Simulation summary

According to revTPSS, monoclinic VAlTe2O8 in P21/c has a calculated Eg^dir of 2.75 eV. In experiments on it, the band gap is 2.9 eV (UV-vis diffuse reflectance).
According to revTPSS, rock-salt SrTe in Fm-3m has a cell parameter a of 6.692 angstrom. In experiments on it, a = 6.66 Å (NaCl type, 298 K).
At the r2SCAN0 level, defect chalcopyrite Ga2CdS4 shows a formation enthalpy of -0.92 eV atom⁻¹.
At the r2SCAN+D3 level, monoclinic InSb2Se4Br in C2/m shows a cell parameter a of 20.915 angstrom, a length of lattice vector b of 4.003 angstrom, a unit-cell parameter c of 12.062 angstrom and a ∠(a, c) of 118.57 °. In the lab, it shows a = 20.772, b = 4.002, c = 11.939 Å (293 K, X-ray diffraction, on the paper's own axes).
At the r2SCAN0 level, PbCl2-type SnCl2 shows an atomic volume of 28.2 A^3/atom. When it is measured, the volume is 26.49 Å³/atom (diffraction).
According to rev-vdW-DF2, orthorhombic Nb6K4O17 in Pna21 has a calculated Eg^dir of 2.86 eV. Experiment gives Nb6K4O17 (Pna21) a band gap of 3.4 eV (layered structure).
At the rev-vdW-DF2 level, rock-salt EuTe in Fm-3m shows a formation enthalpy of -1.72 eV atom⁻¹. In the lab, it shows a formation enthalpy of -389.9 kJ/mol (rock-salt, 298 K).
According to PBE+D3, cubic Cr2ZnO4 in Fd-3m has a calculated VBM–CBM gap of 1.66 eV.
According to G0W0 from r2SCAN, plus r2SCAN's shift by spin-orbit coupling, 1T-ZrS2 (geometry: r2SCAN-rVV10) has a calculated VBM–CBM gap of 1.93 eV. When it is measured, the band gap is 1.82 eV.
According to PBE+U, CdCl2-type FeCl2 (remark: in its own antiferromagnetic order) has a net spin moment of 0.00 μ_B/atom. When it is measured, the saturation moment per atom is 1.467 μB (single crystal, in a saturating field, 4.2 K, saturation magnetisation above the metamagnetic transition).
At the vdW-DF-cx level, full-Heusler SnTiNi2 shows a cell parameter a of 6.050 angstrom. Experiment gives it a = 6.095 Å (full-Heusler cubic, powder).
According to r²SCAN, hcp Ho in P63/mmc has a shear modulus of a randomly oriented polycrystal of 30.6 GPa, an orientation-averaged Young's modulus of 74.5 GPa, an orientation-averaged Poisson's ratio of 0.216, an elastic tensor component C11 of 87.7 GPa, an elastic tensor component C12 of 30.1 GPa and an elastic tensor component C13 of 17.6 GPa. Experiment gives Ho (P63/mmc) a shear modulus of 26.7 GPa (low reliability), a Young's modulus of 64.8 GPa (hcp, 298 K), a Poisson's ratio of 0.231 (hcp, 300 K), a C11 of 76.12 GPa (α, hcp, single crystal, 300 K, adiabatic), a C12 of 26.1 GPa (hcp, 300 K) and a C13 of 21.5 GPa (hcp, 300 K).